CaAg₂ (Imma), (010) biaxial strain, ε = -1.5%
functional: BEEF-vdW
volume: 24 Å³/atom
experimental value: unstrained CaAg2 (Imma): volume 23.05 Å³/atom (diffraction)